Simulation summary

With SevenNet-0 (machine-learned potential), we obtain for ordered VTa<sub>0.5</sub>Nb<sub>0.5</sub>O<sub>4</sub> (Immm) (-0.8% uniaxial deformation along [001]) a volume of 11.6 Å³/atom.
With LDA, we obtain for EuZnSiSe4 (Ama2) (+0.5% biaxial strain in the (010) plane) a volume of 23.8 Å³/atom.
With LDA, we obtain for WMo3S8 (Pm) a volume of 17.2 Å³/atom.
With MACE-MPA-0 (machine-learned potential), we obtain for ordered SrTi<sub>0.5</sub>Hf<sub>0.5</sub>O<sub>3</sub> (Amm2) a volume of 13.4 Å³/atom.
Calculations on ZnPb<sub>2</sub>N<sub>2</sub> (I4/mmm) (under 5 GPa pressure) with PBEsol yield a volume of 16.6 Å³/atom.
With MS2, we obtain for Nb2TiPdSi4 (Pm) a volume of 15.0 Å³/atom.
With EAM (force field), we obtain for NiCo<sub>3</sub> (P2/m) (+1% uniaxial deformation along [001]) a volume of 11.2 Å³/atom.
Experimentally, ZnS (8-layer polytype, P63mc) has a volume of 19.71 Å³/atom (diffraction). With Stillinger-Weber (force field), we obtain for 18R-ZnS (R3m) (R3m starting geometry (form 1)) a volume of 19.7 Å³/atom.
With PET-OMat-S (machine-learned potential), we obtain for RbFeZr2O6 (Amm2) (remark: not the ground state) a volume of 14.7 Å³/atom.
Experiment gives Mg3P2 (Pn-3m) a volume of 20.75 Å³/atom (diffraction). Calculations on Mg<sub>3</sub>P<sub>2</sub> (P-3m1) with r2SCAN yield a volume of 19.3 Å³/atom.
With MACE-MPA-0 (machine-learned potential), we obtain for LiZnC12 (P6/mmm) (-1.6% biaxial strain in the (11-20) plane) (remark: doubtful: it relaxed to a cell whose proportions differ from the given one's by over 8%) a volume of 11.7 Å³/atom.
Calculations on TaSbO<sub>5</sub> (I4mm) (under 20 GPa pressure) with PET-MAD-S 1.6 (machine-learned potential) yield a volume of 15.3 Å³/atom.
Calculations on Sb2PCl (P3m1) (at 3 GPa) with PBEsol yield a volume of 23.2 Å³/atom.
As measured, Pd (Fm-3m) has a volume of 14.71 Å³/atom (diffraction). Calculations on Pd with SevenNet-0 (machine-learned potential) yield a volume of 15.5 Å³/atom.
As measured, TaC (Fm-3m) has a volume of 11.04 Å³/atom (diffraction). With PBE, we obtain for zinc-blende TaC a volume of 14.1 Å³/atom.
With LDA, we obtain for CdGeN<sub>2</sub> (P3m1) a volume of 13.3 Å³/atom.